First-principles data

crystal  symmetry  case  theory  volume [Å³/atom]  experiment
VTe4  C2/c  -  r²SCAN+D3(BJ)  31  -
Na2BrCl  P4/mmm  -  PBEsol  24  -
PbCdSn2Se4  P2/m  -0.75% uniaxial strain along [100]  r2SCAN  27  -
cubic CaH2  No. 225  -  LDA  12  CaH2 (Pnma): volume = 11.98 Å³/atom (diffraction)
B1 AlN  -  -  PBEsol  8  AlN (P63mc): volume = 10.43 Å³/atom (diffraction)
tetragonal LaPdZnGe2  No. 119  -  AM05  19  -
tetragonal Hg3ZnS4  No. 121  -  r²SCAN+D3(BJ)+SOC  24  -
monoclinic Ge3Si3C2  No. 8  -  PET-OMat-S (machine-learned potential)  16  -
Ag2CuIn  Imm2  -  PBEsol  16  -
tetragonal Ag2LiAsSe4  No. 82  -  r2SCAN  25  -
Ga4BP5  I-4m2  -  PBEsol  18  -
tetragonal LiLuS2  No. 141  -  LDA  18  -